Computed values

LMBJ predicts that a neutral Sc vacancy (site 1 of 2) in Sc2CdSnO6 (R3) (40-atom cell) (remark: doubtful) has a calculated max. energy gap near EF of 3.166 eV.
HSE06 hybrid DFT gives monoclinic CaRb2S4Zn2 (C2/m) a calculated max. energy gap near EF of 3.487 eV and a calculated electronic gap between occupied and empty levels of 3.487 eV.
HSE06 hybrid DFT predicts that KSrNb2O6F (Immm) has a calculated max. energy gap near EF of 3.396 eV and a calculated electronic gap between occupied and empty levels of 3.396 eV.
r²SCAN0 gives a P atom occupying a Mg lattice site (P_{Mg}) in orthorhombic MgO3V (Cmcm) (substituted fraction x = 1/6) a calculated max. energy gap near EF of 4.590 eV, a calculated electronic gap between occupied and empty levels of 4.590 eV, a total spin moment ms of the cell of 7 Bohr magnetons and a maximum atom-resolved spin moment of 1.633 Bohr magnetons.
DFT-LDA gives a Ru atom occupying a Ge lattice site (RuGe) in trigonal Bi4GeTe7 (P-3m1) (substituted fraction x = 1/4) a calculated max. energy gap near EF of 0.318 eV and a calculated electronic gap between occupied and empty levels of 0.318 eV. When undoped Bi4GeTe7 (layered, alternating Bi2Te3 quintuple and GeBi2Te4 septuple layers, PbBi4Te7 type, P-3m1) is measured, the band gap is 0.17 eV (single crystal, 23 K, ARPES).
HSE06 hybrid DFT gives an As atom occupying a Te lattice site (AsTe) (next to 3 Hg and 1 Zn) in orthorhombic ordered Hg0.75Zn0.25Te (Amm2) (6.25% As doping) a calculated max. energy gap near EF of 0.313 eV and a calculated electronic gap between occupied and empty levels of 0.000 eV.
N12 gives tellurobismuthite (bismuth(III) telluride) a calculated max. energy gap near EF of 0.483 eV and a calculated electronic gap between occupied and empty levels of 0.483 eV. As measured, Bi2Te3 (R-3m) has a band gap of 0.13 eV (tetradymite-type, 300 K).
r²SCAN+D3(BJ) predicts that a Te atom occupying a Se lattice site (TeSe) (site 7 of 9) in triclinic ordered HfS0.2Se1.8 (P1) (substituted fraction x = 1/18) has a calculated max. energy gap near EF of 0.715 eV and a calculated electronic gap between occupied and empty levels of 0.715 eV.
HSE12 predicts that triclinic AgCr3O8 (P-1) has a calculated max. energy gap near EF of 2.533 eV, a calculated electronic gap between occupied and empty levels of 2.533 eV and a maximum atom-resolved spin moment of 2.538 Bohr magnetons.
DD-r²SCANH gives W substituting for Ge in Bi2Ge3O9 (P63/m) (1 in 6) a calculated max. energy gap near EF of 3.979 eV and a calculated electronic gap between occupied and empty levels of 3.979 eV.
r2SCAN meta-GGA predicts that Pt substituting for Ti in LiNbO3-type MgTiO3 (R3c) (1 in 8) has a calculated max. energy gap near EF of 2.401 eV and a calculated electronic gap between occupied and empty levels of 2.401 eV. In the lab, undoped MgTiO3 (R-3) shows a band gap of 3.7 eV (298 K).
DD-r²SCANH gives a Fe atom occupying a Cd lattice site (FeCd) in cadmoselite (cadmium selenide) (substituted fraction x = 1/18) (remark: doubtful) a calculated max. energy gap near EF of 1.811 eV and a calculated electronic gap between occupied and empty levels of 1.811 eV. In experiments on undoped CdSe (hexagonal, P63mc), the band gap is 1.74 eV.
M06-SX gives orthorhombic Cd6S5Se (C222) a calculated max. energy gap near EF of 2.034 eV and a calculated electronic gap between occupied and empty levels of 2.034 eV.
DD-r²SCANH predicts that cubic aluminum antimonide (F-43m) has a calculated max. energy gap near EF of 1.936 eV and a calculated electronic gap between occupied and empty levels of 1.936 eV. Experimentally, AlSb (F-43m) has a band gap of 1.6 eV.
mBEEF gives monoclinic AlGa2O6Sc (C2/c) a calculated max. energy gap near EF of 3.961 eV and a calculated electronic gap between occupied and empty levels of 3.961 eV.
DFT (PBEsol) predicts that the neutral Hg vacancy (VHg) in rhombohedral HgMnO3 (R-3) (calculated in a cell of 40 atoms) (remark: doubtful: the moment doesn't fit the electron count, so bands are partly filled on this k-mesh) has a calculated max. energy gap near EF of 0.522 eV and a calculated electronic gap between occupied and empty levels of 0.000 eV.
HSE06 hybrid DFT predicts that an Y atom occupying a Sc lattice site (YSc) in orthorhombic LaLuO6Sc2 (Imm2) (substituted fraction x = 1/6) has a calculated max. energy gap near EF of 5.409 eV and a calculated electronic gap between occupied and empty levels of 5.409 eV.
HSE06 hybrid DFT gives neutral antisite As on the In sublattice (AsIn) (site 2 of 3) in trigonal AsIn6N5 (P31m) (calculated in a cell of 36 atoms) a calculated max. energy gap near EF of 0.216 eV and a calculated electronic gap between occupied and empty levels of 0.000 eV.
HSE06 hybrid DFT predicts that the neutral Br vacancy (VBr) in tetragonal Br4HgLi2 (P-42m) (calculated in a cell of 28 atoms) (remark: doubtful) has a calculated max. energy gap near EF of 1.612 eV.
HSE06 hybrid DFT gives Te substituting for Se in Bi2O2Se (I4/mmm) (7.69% Te) a calculated max. energy gap near EF of 1.042 eV and a calculated electronic gap between occupied and empty levels of 1.042 eV.
HSE06 hybrid DFT predicts that neutral antisite B on the P sublattice (BP) (site 2 of 2) in rhombohedral B2NP (R3m) (calculated in a cell of 32 atoms) has a calculated max. energy gap near EF of 0.609 eV and a calculated electronic gap between occupied and empty levels of 0.000 eV.
HSE06 hybrid DFT predicts that a Tl atom occupying a Cd lattice site (TlCd) (site 1 of 2) in rhombohedral Cd2Te7Zn5 (R3m) (substituted fraction x = 1/6) has a calculated max. energy gap near EF of 0.730 eV, a calculated electronic gap between occupied and empty levels of 0.301 eV, a total spin moment ms of the cell of 1 Bohr magnetons and a maximum atom-resolved spin moment of 0.181 Bohr magnetons.
HSE06+D3(BJ) gives a Se atom occupying an I lattice site (SeI) in monoclinic antimony sulfide iodide (C2/m) (substituted fraction x = 1/12) a calculated max. energy gap near EF of 1.921 eV and a calculated electronic gap between occupied and empty levels of 0.000 eV. As measured, undoped SbSI (phase not stated) has an optical gap of 2.0 eV (approximate, intrinsic absorption edge).
rev-vdW-DF2 gives monoclinic InScTe3 (Cc) a calculated max. energy gap near EF of 0.341 eV and a calculated electronic gap between occupied and empty levels of 0.341 eV.